{"formula": "CaNi2P2", "sg": "I4/mmm", "case": "+3.6% uniaxial strain along [001]", "xc": "GGA-PBEsol", "computed bandgap [eV]": 0.00}
{"formula": "Co3Pt2Ni3", "sg": "P-4m2", "case": "+1.6% biaxial strain in the (001) plane, other dimensions held", "xc": "LDA", "DOS within ~0.2 eV of EF [states/eV per atom]": 1.329, "spin polarisation near the Fermi level [%]": -56.71, "maximum local spin moment [μ_B]": 1.672, "elastic strain energy [meV per atom]": 9.051, "⟨σ∥⟩ (tension positive) [GPa]": 7.978}
{"formula": "tin(II) oxide (SnO)", "sg": "Cmc21", "xc": "rev-vdW-DF2", "average volume per atom [Å3/atom]": 18.0, "lab value": "volume 19.88 Å³/atom (diffraction)"}
{"formula": "Li6CSe", "sg": "P-6m2", "xc": "GGA-PBE", "average volume per atom [Å3/atom]": 13.4}
{"formula": "CoPt2Ni", "sg": "Cm", "case": "-0.5% uniaxial strain along [100]", "xc": "GGA-PBEsol", "DOS within ~0.2 eV of EF [states/eV per atom]": 1.167, "average vF [10⁵ m/s]": 2.857, "spin polarisation near the Fermi level [%]": -55.13, "maximum local spin moment [μ_B]": 1.877, "elastic strain energy [meV per atom]": 0.328, "uniaxial normal stress (compression negative) [GPa]": -1.486}
{"formula": "Si3C2Ge", "sg": "Cmc21", "xc": "GGA-PBEsol", "cell parameter a [angstrom]": 3.031, "cell parameter along the b axis [angstrom]": 20.40, "c-axis lattice parameter [angstrom]": 5.060, "calculated density [g/cm^3]": 3.841, "average nearest-neighbor distance [angstrom]": 1.974}
{"formula": "B2AsSb", "sg": "P-4m2", "case": "+1% biaxial strain in the (001) plane", "xc": "MACE-MPA-0+D3(BJ) (machine-learned potential)", "elastic strain energy [meV per atom]": 1.664, "⟨σ∥⟩ (tension positive) [GPa]": 1.663}
{"formula": "Sr3ZrTi2O9", "sg": "P4/mmm", "case": "+1% biaxial strain in the (110) plane", "xc": "r²SCAN", "average volume per atom [Å3/atom]": 13.0}